DFT results

[DFT (PBE)] Heusler GaHfPd2: volume = 16.6 A^3/atom
[HSE06 hybrid DFT] CdGe2Na2S6 (Cc, No. 9): cell length a = 7.393 Å, unit-cell edge length b = 12.712 Å, unit cell dimension c = 11.662 Å, lattice parameter β = 98.99 degrees
[r2SCANh] GeIn2Li2S6 (Cc, No. 9): calculated band gap = 3.14 eV [lab value: band gap = 3.45 eV (powder)]
[HSE06+D3] orthorhombic Sb2Se3 (Pnma) (remark: without LO-TO splitting): top zone-centre optical mode = 237 cm⁻¹ [lab value: highest zone-centre phonon = 213.3 cm⁻¹ (orthorhombic Pbnm, single crystal, Raman spectroscopy)]
[DFT (PBEsol)] CrF2 (P21/c): cell length a = 3.612 Å, unit-cell edge length b = 4.601 Å, unit cell dimension c = 5.447 Å, lattice parameter β = 120.45 degrees [lab value: a = 3.505 Å (diffraction cell quoted from ICSD 31827, on the paper's own axes)]
[DFT-LDA] B2 cesium chloride: bulk modulus B0 = 25 GPa [lab value: bulk modulus = 18.1 GPa (single crystal, 298 K, from single-crystal elastic constants)]
[HSE06 hybrid DFT] zinc-blende ZnTe: θD = 227 K [lab value: Debye temperature = 225 K (from low-temperature elastic constants, on a single crystal)]
[OFR2] magnesium silicide (Fm-3m, No. 225): elastic stiffness coefficient c33 = 126 GPa, elastic stiffness coefficient c44 = 49.2 GPa, elastic stiffness coefficient c66 = 49.2 GPa [lab value: C44 = 46 GPa]